DFT results

Formula & Symmetry & System & Theory & Theoretical electronic band gap [eV] & measured \\
\hline
Li3NbO4 & No. 139 & -1.5% isotropic strain within the (110) plane & hybrid DFT (HSE06) & 2.61 & - \\
Ba2MnZn2As2O2 & No. 139 & - & hybrid DFT (HSE06) & 0.00 & - \\
CoNi2Ga & P4/mmm & -2% uniaxial strain along [001] & rVV10 & 0.00 & - \\
ordered Cd0.5Mg0.5S0.25Te0.5Se0.25 & No. 38 & - & vdW-DF-cx & 1.24 & - \\
BaTeO3 & No. 11 & - & DD-r2SCANH & 4.91 & optical gap 3.8 eV (from a Tauc plot for direct transitions, at an unstated temperature, by diffuse reflectance, on a powder) \\
CdIn2Te2Se2 & No. 5 & - & HSE12 & 1.80 & - \\
ordered Mg0.2Cd0.2Zn0.6Te & No. 160 & - & Hartree-Fock+SOC & 7.12 & - \\
LiAsF6 & No. 12 & - & hybrid DFT (HSE06) & 8.16 & - \\
BiScO3 & No. 161 & - & hybrid DFT (HSE06) & 4.26 & - \\
BaMnN3 & No. 63 & - & HISS+SOC & 0.00 & - \\
PtNiS4 & P2/m & - & M06-SX & 0.00 & - \\
AlN & Fm-3m & -2% biaxial strain in the (110) plane & GW (G0W0 from LDA) & 5.97 & unstrained AlN (P63mc): band gap 6.0 eV (direct) \\